Calculated properties

According to PET-OMAD-S (machine-learned potential), Si5C4Ge (Cm, #8) (-0.5% strain applied along the [100] axis) has a cell volume per atom of 11.9 Å^3/atom.
At the PBE level, LuScTa2O8 (C2) (-1% biaxial strain in the (001) plane) shows a harmonic average of the effective mass of holes over crystal directions of 2.041 mₑ, a strain energy per atom of 1.726 meV per atom and a mean in-plane stress σ_∥ (positive = tensile) of -2.398 GPa.
At the PBE level, NaBiTi2O6 (C2/m) (-2% biaxial strain in the (100) plane) shows a CBM effective mass of 1.58 mₑ.
According to rSCAN, lead iron tantalum oxide (Pb2FeTaO6) (Pmm2, #25) (under biaxial strain of -1% in the (010) plane) (remark: not the ground state) has a mean density of states in a window of roughly ±0.2 eV centred on E_F of 0.109 states/eV per atom, a spin polarization ratio near the Fermi energy of -60.62 % and a maximum atom-resolved spin moment of 4.062 μ_B. In the lab, unstrained Pb2FeTaO6 (alloy, R3m) shows an ordered moment of 3.08 μB (for Fe, 10 K, neutron powder diffraction).
At the PBEsol level, platinum nickel silicide (PtNiSi2) (Pmn21, #31) (remark: doubtful: it includes the strain energy of another functional's geometry) shows a ΔE_f of -0.63 eV/atom.
According to B3LYP, Si3Ge2Sn (P3m1, #156) has a theoretical E_g (direct) of 1.438 eV.
At the PBEsol level, SnSi7C5Ge3 (Pm, #6) shows a cell volume per atom of 13.6 Å^3/atom.
At the optB88-vdW level, Sn2Si3C4Ge (R3m, #160) (external pressure of 6 GPa) shows a cell volume per atom of 14.3 Å^3/atom.